When SrAl2O4 [Ama2] is calculated with hybrid DFT (HSE06), the effective mass of electrons is 0.44 m0. We ran r2SCAN+D3(BJ) on NbPt2SSe5 [P3m1, trigonal] and found that its electronic DOS in a window of about ±0.2 eV centered on the Fermi energy is 0.324 states/eV per atom. We ran HSE06+D3(BJ) on TiSn2NbS8 [P3m1] and found that its formation energy from the elements is -1.0 eV/atom. We ran DFT (r2SCAN) on BaTi2O5 [C2/m] (at 12 GPa) and found that its atomic volume is 12 Å^3/atom. Experiment gives BaTi2O5 (C2/m) at ambient pressure a volume of 12.68 Å³/atom (diffraction). We ran SG4 on InSeCl7 [P1] (remark: doubtful: it includes the strain energy of another functional's geometry) and found that its formation energy from the elements is -0.6 eV/atom. When W2MoVTe8 [P3m1, trigonal] (+0.75% biaxial strain in the (0001) plane) is calculated with r2SCAN+rVV10, the computed E_gap is 0.0 eV. When BiAlF6 [R-3, rhombohedral] is calculated with TASK (remark: doubtful), the hole conductivity effective mass (directional harmonic mean) is 8.027 m0. When Y2SiCrO8 [I-4, tetragonal] (at 6 GPa) is calculated with mBJ, the photon energy at which the absorption coefficient reaches 10 μm⁻¹ is 2.232 eV, the R(589 nm) is 19.71 %, the refractive index n (λ = 589 nm) is 2.544, the optical extinction coefficient at a wavelength of 589 nm is 0.339, the refractive index n (λ = 193 nm) is 2.185 and the optical extinction coefficient at a wavelength of 193 nm is 0.619. We ran DFT (r2SCAN) on RbEuSe2 [R-3m] and found that its electronic DOS in a window of about ±0.2 eV centered on the Fermi energy is 0.624 states/eV per atom, its average v_F is 1.602 10⁵ m/s, its spin polarization around the Fermi energy is 98.20 % and its maximum local spin moment is 6.185 μ_B. We ran DFT-PBEsol on Ba3Y4O9 [R3, rhombohedral] (-2.4% biaxial strain in the (0001) plane) and found that its energy relative to the unstrained structure is 15.27 meV/atom and its average in-plane stress (tensile positive) is -6.030 GPa. When CePd2Al3In5 [Cm, monoclinic] (+3% biaxial strain in the (100) plane, other dimensions held) is calculated with hybrid DFT (HSE06), the computed E_gap is 0.0 eV. We ran DFT-PBEsol on CoFe8Ni3 [P2/m, monoclinic] and found that its atomic volume is 11 Å^3/atom. We ran PET-OMat-S (machine-learned potential) on Nb3W4Mo [P4/mmm] and found that its bulk elastic modulus is 239 GPa. When Nb5WCo4 [P4/mmm] is calculated with DFT (LDA), the atomic volume is 14 Å^3/atom. We ran hybrid DFT (HSE06) on YVNO [P4/mmm, tetragonal] and found that its maximum local spin moment is 2.520 μ_B. We ran hybrid DFT (HSE06) on In5SnSb2AsTe [P1, triclinic] (+3% biaxial strain in the (001) plane, other dimensions held) and found that its computed E_gap is 0.0 eV. We ran DFT-PBEsol on CdCoOS [P4/nmm, tetragonal] and found that its atomic volume is 15 Å^3/atom. When VCoFe [P4/nmm, tetragonal] is calculated with LAK (remark: doubtful), the electronic DOS in a window of about ±0.2 eV centered on the Fermi energy is 0.732 states/eV per atom, the spin polarization around the Fermi energy is -53.15 % and the maximum local spin moment is 2.814 μ_B. When YbFCl [P4/nmm] (at 12 GPa) is calculated with DFT-PBEsol, the photon energy at which the absorption coefficient reaches 10 μm⁻¹ is 7.488 eV, the R(589 nm) is 10.60 %, the refractive index n (λ = 589 nm) is 1.965, the optical extinction coefficient at a wavelength of 589 nm is 0.000, the refractive index n (λ = 193 nm) is 2.354 and the optical extinction coefficient at a wavelength of 193 nm is 0.015. We ran SCAN on BaSrCa2Bi2O [I4mm, tetragonal] (remark: doubtful: it includes the strain energy of another functional's geometry) and found that its formation energy from the elements is -1.7 eV/atom. We ran DFT (LDA) on ScTiAg4 [P4/mmm, tetragonal] and found that its net magnetic moment μ is 0.1 Bohr magnetons per atom. We ran DFT-PBEsol on Rh2Al2Si [P-3m1, trigonal] and found that its atomic volume is 15 Å^3/atom. We ran BEEF-vdW on V3Cr4 [R-3, rhombohedral] (at 2.5 GPa) and found that its electronic DOS in a window of about ±0.4 eV centered on the Fermi energy is 0.922 states/eV per atom. When BeHg2SeTe2 [Imm2, orthorhombic] is calculated with hybrid DFT (HSE06), the computed minimum direct band gap is 0.793 eV.